Calculated properties

With RPBE, we obtain for sulvanite NbCu$_3$Se$_4$ a lattice parameter along the a axis of 5.832 Å. Experiment gives it a = 5.654 Å (powder).
Calculations on chalcopyrite CdGeP$_2$ with DFT (r2SCAN) yield a lattice parameter along the a axis of 5.760 Å and a lattice constant c of 10.828 Å. Experiment gives it a = 5.741, c = 10.775 Å (chalcopyrite, 298 K).
Calculations on cubic BaF$_2$ with LAK yield a lattice parameter along the a axis of 6.226 Å. Experimentally, it has a = 6.19 Å.
With vdW-DF3-opt2, we obtain for cubic Ru$_4$LaP$_{12}$ [Im$\bar{3}$, no. 204] a lattice parameter along the a axis of 8.086 Å. When it is measured, a = 8.061 Å (filled skutterudite, 300 K, synchrotron diffraction).
Calculations on PtPb [P63/mmc] with RPBE yield a lattice parameter along the a axis of 4.434 Å and a lattice constant c of 5.594 Å. Experiment gives it a = 4.25, c = 5.46 Å (NiAs type (B8)).
Calculations on spinel Fe$_2$GeO$_4$ with MS2 yield a lattice parameter along the a axis of 8.093 Å. Experimentally, Fe2GeO4 (Fd-3m) has a = 8.408 Å (spinel, X-ray powder diffraction).
With DFT (PBE), we obtain for Y2Fe14B [P42/mnm] a lattice parameter along the a axis of 8.713 Å and a lattice constant c of 11.912 Å. In the lab, it shows a = 8.76, c = 12 Å.
Calculations on trigonal SrGe$_2$ [P$\bar{3}$m1, no. 164] with DFT (PBE) yield a lattice parameter along the a axis of 4.172 Å and a lattice constant c of 5.176 Å. As measured, it has a = 4.104, c = 5.165 Å (diffraction).
Calculations on monoclinic Pb$_7$O$_7$BBr$_3$ [C2/c, no. 15] with r²SCAN+D3 yield a lattice parameter along the a axis of 16.223 Å, a cell parameter along the b axis of 8.921 Å, a lattice constant c of 21.295 Å and a lattice parameter β of 97.88 °.
With LAK, we obtain for tetragonal CuBiOSe [P4/nmm, no. 129] a lattice parameter along the a axis of 3.981 Å and a lattice constant c of 9.301 Å. As measured, CuBiOSe (P4/nmm) has a = 3.927, c = 8.928 Å (tetragonal ZrCuSiAs type, ceramic, 300 K, powder XRD).
Calculations on orthorhombic Cs2ZnGe3Te8 [No. 19] with B3LYP (remark: it relaxed far from the starting structure) yield a lattice parameter along the a axis of 8.369 Å, a cell parameter along the b axis of 15.443 Å and a lattice constant c of 19.527 Å. As measured, it has a = 8.134, b = 13.114, c = 18.826 Å (293 K, diffraction, on the paper's own axes).
Calculations on B19 PtTi with hybrid DFT (HSE06) yield a lattice parameter along the a axis of 4.590 Å, a cell parameter along the b axis of 2.757 Å and a lattice constant c of 4.856 Å. Experiment gives PtTi (Pmma) a = 4.59 Å (powder, X-ray diffraction, on the paper's own axes).
With r²SCAN+D3, we obtain for monoclinic CeTl$_2$P$_2$S$_7$ [P2$_1$/c, no. 14] (remark: D3 may have made this false) a lattice parameter along the a axis of 9.304 Å, a cell parameter along the b axis of 6.726 Å, a lattice constant c of 20.468 Å and a lattice parameter β of 108.26 °.
Calculations on delafossite CrCuO$_2$ with vdW-DF3-opt2 yield a lattice parameter along the a axis of 2.929 Å and a lattice constant c of 17.334 Å. As measured, it has a = 2.968, c = 17.002 Å (mcconnellite, powder, electric kiln fired, XRD).
Calculations on L10 IrNb with HSE06+D3 yield a lattice parameter along the a axis of 2.809 Å and a lattice constant c of 3.815 Å. In the lab, IrNb (P4/mmm) shows a = 2.848, c = 3.863 Å (diffraction).
With DFT (r2SCAN), we obtain for tetragonal MgCa$_2$Si$_2$O$_7$ [P$\bar{4}$2$_1$m, no. 113] a lattice parameter along the a axis of 7.818 Å and a lattice constant c of 4.983 Å. Experimentally, MgCa2Si2O7 (P-421m) has a = 7.835, c = 5.009 Å (297 K, diffraction).